DFT results

compound  space group  system  theory  remark  result  expt.
tetragonal CoMnAs  P4/nmm  -  LDA  -  highest spin magnetic moment among all atomic sites 2.585 Bohr magnetons  -
GaIn$_3$Se$_3$S  -  nanosheet, -1.5% biaxial strain in its plane  PET-OMAD-S (machine-learned potential)  -  frequency of the lowest Γ-point optical mode (negative values denote imaginary frequencies) 36.55 1/cm  -
monoclinic ZrO$_2$  C2/m  -  r²SCAN  -  electron effective mass m* 2.25 mₑ  -
tetragonal ordered In$_{0.75}$Ga$_{0.25}$Te  I$\bar{4}$2m  -  PBEsol  -  formation enthalpy -0.26 eV/atom  -
orthorhombic ZrSi$_2$C$_2$Sn  Imm2  -  MACE-MPA-0 (machine-learned potential)  -  formation enthalpy 0.10 eV/atom  -
rhombohedral RuNi  R$\bar{3}$m  -  PW91  -  mean density of states in a window of roughly ±0.2 eV centred on E$_F$ 1.285 states/eV per atom; avg. Fermi velocity v$_F$ 3.782 10⁵ m/s  -
tetragonal Al$_3$PAs$_2$  I$\bar{4}$m2  -  PET-MAD-S 1.6 (machine-learned potential)  -  bulk modulus K 71 GPa  -
monoclinic K$_2$GeO$_3$  C2/c  -  rev-vdW-DF2  -  calculated bandgap energy 2.50 eV  -
tetragonal PdK$_2$Br$_4$  I4/mmm  -  PBEsol  -  average volume per atom 30.6 Å³ per atom  PdK2Br4 (P4/mmm): volume = 33.79 Å³/atom (diffraction)
cubic perovskite TiPbO$_3$  -  -  PET-OMat-S (machine-learned potential)  -  bulk modulus K 170 GPa  TiPbO3 (tetragonal perovskite, P4mm): bulk modulus = 85.7 GPa (X-ray diffraction)
trigonal ZnSiN$_2$  P3m1  -  GW (G₀W₀@PBE)  -  calculated E$_g$ (direct) 1.732 eV  -
fluorite-type HgF$_2$  -  -  PW91  -  average volume per atom 14.9 Å³ per atom  volume = 14.17 Å³/atom (diffraction)
monoclinic VTi$_3$Si$_4$  Pm  at 20 GPa  r²SCAN  -  mean density of states in a window of roughly ±0.2 eV centred on E$_F$ 0.440 states/eV per atom  -
orthorhombic Zr$_2$HfGeO$_8$  Amm2  -  PBE0@PBE  -  calculated E$_g$ (direct) 5.007 eV  -
orthorhombic HfMnO$_2$Br$_2$  Cmm2  -  vdW-DF-cx  -  total magnetic moment per atom 0.00 μ_B/atom  -
tetragonal TiBaO$_3$  -  +2.4% uniaxial strain along [001]  PBE  without LO-TO splitting  top zone-centre optical mode 604 1/cm  unstrained TiBaO3 (tetragonal perovskite, P4mm): highest zone-centre phonon = 520 cm⁻¹ (powder, 300 K, Raman spectroscopy)
monoclinic ordered Ga$_2$Se$_{1.5}$Te$_{1.5}$  C2  -  PBEsol  -  harmonic mean of the directional hole effective masses 0.280 mₑ  -
pyrite-type SiO$_2$  Pa$\bar{3}$  at 8 GPa  PET-OMat-S (machine-learned potential)  -  average volume per atom 7.4 Å³ per atom  SiO2 (P3221) at ambient pressure: volume = 12.56 Å³/atom (diffraction)
trigonal GeBi$_2$Sb$_2$Te$_7$  P$\bar{3}$m1  -3.6% biaxial strain in the (0001) plane, other dimensions held  rev-vdW-DF2  -  strain energy 28.61 meV atom⁻¹; mean in-plane stress σ$_∥$ (positive = tensile) -4.081 GPa  -
6H-ZnS  P6$_3$mc  started as P63mc (form 1)  LDA  -  elastic stiffness c33 151.6 GPa; elastic stiffness c44 30.13 GPa  -
ZrSiP2I2  Pm  at 0.5 GPa  rev-vdW-DF2  -  average volume per atom 27.6 Å³ per atom  -
In2GaSe3  -  sheet, +0.5% uniaxial strain along a shortest lattice vector  PBEsol  -  unit cell dimension a 3.928 angstrom; lattice parameter b 20.33 angstrom; mean nearest-neighbour distance 2.552 angstrom; thickness d from the bottommost to the topmost atom 5.512 angstrom; distance from gallium to the closest atom in its first coordination shell 2.457 angstrom; longest Ga–neighbour distance in the first coordination sphere 2.496 angstrom  -
monoclinic AlGa$_4$InSb$_6$  Cm  -  LDA  -  formation enthalpy -0.14 eV/atom  -
orthorhombic ordered Sn$_{0.5}$Si$_{0.5}$O$_2$  Cmmm  +0.75% biaxial strain in the (001) plane  PBEsol  -  strain energy 1.240 meV atom⁻¹; mean in-plane stress σ$_∥$ (positive = tensile) 3.012 GPa  -
Zr4NbN5  R-3m  -  PBEsol  -  average volume per atom 11.5 Å³ per atom  -
Rb2Pd3Se4  Fddd  -  HSE06  -  calculated bandgap energy 1.92 eV  -
monoclinic Al$_4$PN$_3$  Cm  -  MACE-MPA-0 (machine-learned potential)  -  Hill-averaged shear modulus G$_H$ 70.80 GPa; Young's modulus (Voigt–Reuss–Hill average) 183.1 GPa; Voigt-Reuss-Hill Poisson ratio ν$_{VRH}$ 0.293; empirical Vickers hardness estimate 10.69 GPa; polycrystalline longitudinal sound velocity 9.107 km s⁻¹; v$_t$ (polycrystal) 4.929 km s⁻¹  -
rhombohedral Hf$_2$InLiO$_6$  R3  +2% uniaxial strain along [0001]  MACE-MPA-0 (machine-learned potential)  -  strain energy 2.255 meV atom⁻¹; uniaxial stress σ (positive in tension) 2.848 GPa  -
monoclinic NiCr$_3$P$_4$O$_{16}$  Pm  -  PBE+U  -  unit cell dimension a 4.789 angstrom; lattice parameter b 5.753 angstrom; cell parameter along the c axis 9.883 angstrom; β (conventional cell) 90.30 deg  -
MgCdSe2  Amm2  -  PBEsol  -  energy per atom referenced to the I$\bar{4}$2d atomic arrangement 0.535 meV atom⁻¹  -
monoclinic SnGe$_4$SeTe$_4$  Cm  +1% biaxial strain in the (010) plane  HSE06@PBE  -  calculated bandgap energy 0.68 eV  -
tetragonal TiCa$_3$O$_5$  I4/mcm  -  PBEsol  doubtful  electron effective mass m* 1.66 mₑ  -